Computed values

Formula  Symmetry  System  Method  Volume [Å³/atom]  expt.
WMoN2  Pmm2  -1.5% uniaxial strain along [001]  MACE-MPA-0 (machine-learned potential)  9.8  -
AgInTe2  P-4m2  at 0.5 GPa  PET-MAD-S 1.6 (machine-learned potential)  33.6  AgInTe2 (I-42d) at ambient pressure: volume 33.02 Å³/atom (diffraction)